Simulation summary

HfN$_{2}$Sr (space group P4/nmm), start: r²SCAN, carriers: holes; G0W0@r2SCAN; single-shot GW effective mass of holes in the lightest direction: 0.45 m₀; G0W0 hole effective mass along the heaviest direction: 8.34 m₀; assured DOS mass m$_{d}$* for holes from G₀W₀: 0.89 m₀; p-type Fermi surface complexity factor N$_{v}$*K* from G0W0: 1.6; assured Fermi surface complexity factor for holes from G0W0: 1.6
LaGeTaO6 (space group P312); DFT (r2SCAN); ΔE$_{f}$: -2.92 eV/atom
SbTa$_{3}$ (space group P4/nmm); DFT (r2SCAN); calculated bandgap energy: 0.00 eV; vs expt.: SbTa3 (Pm-3n): band gap 0 eV (a metal, no gap)
AgAl$_{2}$CuS$_{4}$ (space group I-42m); r2SCANh; calculated bandgap energy: 2.55 eV
CsRh8Zn2Ga2As3 (space group P4/mmm); DFT (r2SCAN); bulk modulus B$_{0}$: 86 GPa
In$_{2}$KPt$_{2}$ (space group I4/mmm), face: (0 0 1); r2SCAN+rVV10 (remark: with most of the surface rearranged); weighted surface energy γ̄ (Wulff shape): 0.63 J/m2; percentage of total facet area from the dominant form in the equilibrium morphology: 27 %; ECS flatness: 1.67; elongation of the equilibrium crystal shape: 1; particle sphericity from the Wulff construction: 0.92; 5 nm particle formation energy: -0.184 eV/atom
SnTe$_{27}$Zn$_{26}$ (space group P3m1); the study of doping limits (r2SCAN+rVV10, against HSE06's band edges); CBM energy minus n-type Fermi-level pinning energy: 1.49 eV
Nd$_{3}$SiTe$_{2}$ (space group Immm); r2SCAN+rVV10; mean atomic volume: 30.7 A^3/atom